| Crystal | Space group | Method | B0 [GPa] | experiment |
|---|---|---|---|---|
| hexagonal LiFe6Ge6 | #191 | r²SCAN | 125 | - |
| rhombohedral C5N4 | #161 | r²SCAN | 2 | bulk modulus 4.4 GPa (equation of state under compression) |
| orthorhombic potassium cuprate(III) (KCuO2) | #63 | r2SCAN+U | 41 | - |
| tetragonal YPd2Au4 | #139 | r²SCAN | 142 | - |
| orthorhombic NaCuHfSe3 | #62 | r²SCAN | 39 | - |
| γ-erbium disilicate | - | r²SCAN | 152 | - |
| SnSb3 | Im-3m | r2SCAN+rVV10 | 62 | - |
| orthorhombic silicon monoselenide (SiSe) | #62 | r2SCAN+rVV10 | 22 | - |
| tetragonal K3NaSn3Se8 | #125 | r2SCAN+rVV10 | 20 | - |
| CIPS (CIPS) | - | r²SCAN | 25 | - |
| tetragonal AgBiOTe | #129 | r2SCAN+rVV10 | 77 | - |
| orthorhombic ErYAl2O6 | #26 | r²SCAN | 214 | - |
| orthorhombic Sc2ZnS | #63 | r²SCAN | 92 | - |
| tetragonal Hf4NiP | #124 | r²SCAN | 147 | - |
| monoclinic Ba2YF7 | #15 | r²SCAN | 82 | - |
| Cu2In2Te3S | C2 | r2SCAN+rVV10 | 57 | - |
| orthorhombic Mg2InSbN4 | #31 | r²SCAN | 131 | - |
| monoclinic lanthanum zirconate (La2Zr2O7) | #12 | r²SCAN | 99 | La2Zr2O7 (Fd-3m): bulk modulus 168 GPa (powder, synchrotron XRD in a diamond anvil cell) |
| cubic Hf3PSe3 | #221 | r2SCAN+rVV10 | 122 | - |
| rhombohedral Ge3Te4 | #166 | r2SCAN+D4 | 36 | - |
| monoclinic Sr2Au3Bi | #11 | PBEsol | 58 | - |
| Fe14CoSi | Cmmm | r²SCAN | 177 | - |
| monoclinic Bi5O2S5 | #12 | r²SCAN | 45 | - |
| monoclinic Er2Sc3S6 | #12 | r²SCAN | 86 | - |
| β-gallium selenide | - | r2SCAN+rVV10 | 32 | GaSe (P-6m2): bulk modulus 35.5 GPa (synchrotron X-ray diffraction in a diamond anvil cell) |
| IrSbSe4 | C2/m | r2SCAN+rVV10 | 40 | - |
| monoclinic Sc5GeTe5 | #12 | r2SCAN+rVV10 | 60 | - |
| MoTeSe | P-3m1 | r2SCAN+D4 | 42 | - |
| defect chalcopyrite zinc indium selenide | - | r²SCAN | 35 | - |
| trigonal Y9In3O2 | #164 | r²SCAN | 72 | - |
| trigonal YRu2O6 | #162 | r²SCAN | 166 | - |
| trigonal Sc3PdCu8 | #156 | r²SCAN | 128 | - |